Simulation summary

Compound & Space group & Theory & Mean atomic volume [Å³/atom] & expt. \\
\hline
BF$_5$Li$_2$ & P4$_2$22 & DFT (PBE) & 17.2 & - \\
B$_4$CrNi$_3$ & Pm & r2SCAN meta-GGA & 8.0 & - \\
Co$_2$Ni$_2$O$_5$ & Cm & r2SCAN+U & 10.0 & - \\
MoPt$_2$ & Immm & r2SCAN meta-GGA & 15.1 & volume 14.77 Å³/atom (diffraction) \\
InCrF3 & P3121 & r2SCAN+U+rVV10 & 15.0 & - \\
KCaSb & Pnma & DFT (PBE) & 36.7 & - \\
K3InBr3Cl & Pm-3m & r2SCAN meta-GGA & 35.0 & - \\
OSr & P6$_3$/mmc & r2SCAN meta-GGA & 20.3 & OSr (Fm-3m): volume 17.19 Å³/atom (298 K, diffraction) \\
Cl$_2$CsI & R-3m & r2SCAN meta-GGA & 36.3 & volume 35.27 Å³/atom (diffraction) \\
ilmenite-type Cl$_3$MnNa & - & r2SCAN+rVV10 & 22.7 & volume 23.36 Å³/atom (diffraction) \\
CsAlO2 & Cmce & DFT (PBE) & 19.5 & CsAlO2 (Fd-3m): volume 16.60 Å³/atom (diffraction) \\
FeMg$_2$O$_6$Ti & R3 & DFT (PBE) & 10.1 & - \\
LaRhBi & Pnma & r2SCAN meta-GGA & 24.7 & - \\
B$_6$NbSc$_2$ & P6/mmm & r2SCAN meta-GGA & 9.6 & - \\
ZrTe2Cl5 & P-1 & r2SCAN+rVV10 & 29.9 & - \\
Cu$_3$Li$_3$Mn$_7$P$_7$ & Cm & r2SCAN meta-GGA & 16.3 & - \\
NaTiVO4 & P21/m & r2SCAN meta-GGA & 12.1 & - \\
Ge$_2$Mn$_5$Na$_2$O$_{10}$ & C2 & r2SCAN+U & 13.8 & - \\
Cs$_2$KP$_7$ & Cm & r2SCAN+rVV10 & 32.7 & - \\
O$_7$Sb$_2$Sr$_2$ & Imma & HSE06 hybrid DFT & 13.6 & - \\
Bi$_3$Cd$_4$Cs & P4/mmm & r2SCAN+rVV10 & 33.1 & - \\
BaO$_4$Sb$_2$ & C2/c & r2SCAN meta-GGA & 18.6 & - \\
InMg$_2$SbTe$_2$ & P3m1 & r2SCAN meta-GGA & 34.5 & - \\
Ni$_2$O$_4$Pt & Cmmm & r2SCAN meta-GGA & 10.8 & - \\